Simulation summary

According to SCAN, WMoIrPt (space group Pmm2, orthorhombic) (-2% strain applied along the [001] axis) has an atomic volume of 14 Å3/atom.
According to DFT (PBEsol), MgSiAs2O8 (space group Amm2) (-1% uniaxial strain along [010]) has a CBM effective mass of 0.40 m0.
At the DFT (PBE) level, Nb3Ga (space group Pm-3m, cubic) (remark: doubtful: the k-mesh, or the interpolation on it, may be too coarse) shows a DOS within ~0.2 eV of EF of 1.167 states/eV per atom and an average Fermi velocity of 3.292 10⁵ m/s.
According to SevenNet-0 (machine-learned potential), Co2Pd (space group Immm, orthorhombic) (biaxially strained by +3% in the (001) plane, cell otherwise fixed) (remark: doubtful: it relaxed to a cell whose proportions differ from the given one's by over 8%) has an energy difference ΔE with respect to the unstrained lattice of 26.03 meV atom⁻¹ and a mean in-plane normal stress in the tension-positive convention of 10.35 GPa.
According to HSEsol, manganese(II) bromide (space group C2/m, monoclinic) ([010]–[001] shear strain: +4.5%) has a calculated electronic band gap of 4.3 eV. Measurements on MnBr2 (P-3m1) find a band gap of 4.4 eV (film, 1 layer, 1.7 K, scanning tunnelling spectroscopy).
According to DFT (PBEsol), YHfCo11 (space group Imm2, orthorhombic) has a net magnetization of 1.1 μB/atom.
According to DFT (PBE), Cs4BaBr6 (space group R-3c) (+1.2% uniaxial strain along [11-20]) has an average Poisson strain of -0.349 %.
According to PBE+D3(BJ), Ga4TeSeS2 (space group P3m1, trigonal) (-0.8% equibiaxial strain in (0001)) has a lattice strain Δd/d0 of the (0001) planes of 0.516 %.
According to DFT (PBE), Ca2Mg4AsBi3 (space group Cm, monoclinic) (+1.2% strain applied along the [001] axis) has a unit-cell parameter a of 17.19 angstrom, a b of 4.670 angstrom, a unit-cell parameter c of 8.214 angstrom, a density ρ of 5.027 g/cm^3, a mean nearest-neighbour distance of 2.910 angstrom and a shortest bond length from As to its first coordination sphere of 2.733 angstrom.
At the PET-OMat-S (machine-learned potential) level, In3PSb2 (space group P3m1) (remark: without LO-TO splitting) shows an ω_max(Γ) of 278 cm⁻¹.
According to DFT (PBE), Sc2Al3BN6 (space group P3m1, trigonal) (remark: doubtful) has a CBM effective mass of 2.06 m0.
According to HSE06@PBE, Ga2AlN3 (space group Cm) (-0.75% biaxial strain in the (001) plane) has a calculated minimum vertical band gap of 3.958 eV. Measurements on Ga2AlN3 (alloy, P63mc) find a band gap of 4.09 eV (film, photoluminescence peak).